Simulation summary

half-Heusler TiRhSb (F-43m) by HSE => theoretical energy band gap 1.49 eV
Zn2NI (No. 62) by HSE => theoretical direct band gap 3.06 eV
demicheleite-(Br) (bismuth sulfobromide) by r²SCAN+D4 => formation energy from the elements -0.65 eV atom⁻¹ [observed: formation enthalpy -168.2 kJ/mol, or -0.5811 eV/atom (powder, 298 K, decomposition pressure measurements)]
scheelite-type rubidium periodate by r²SCAN => shear modulus 11 GPa, modulus of elasticity in tension 28 GPa
Rb2MnO3 (C2/c) by r²SCAN+U => volume per atom 17.4 Å³/atom
RbCrCl3 (No. 15), temperature: 800 by PET-OMat, by heating in classical dynamics => first structural phase transition temperature (change in average-structure symmetry, MD with a universal MLIP) 375 K
MnCo4Ni (P-6) by r²SCAN => volume per atom 11.1 Å³/atom
RbGaSb2 (No. 138) by r²SCAN+rVV10 => formation energy from the elements -0.40 eV atom⁻¹
rocksalt thallium(I) iodide by r²SCAN+rVV10 => volume per atom 42.0 Å³/atom [observed: TlI (Pm-3m): volume 36.99 Å³/atom (diffraction)]
Rb3AlF6 (No. 225) by r²SCAN => formation energy from the elements -3.41 eV atom⁻¹
yttrium chromate(VI) (No. 5) by r²SCAN+U => net magnetic moment μ 0.00 Bohr magnetons per atom
Li2GeWO6 (No. 146) by r²SCAN => net magnetic moment μ 0.00 Bohr magnetons per atom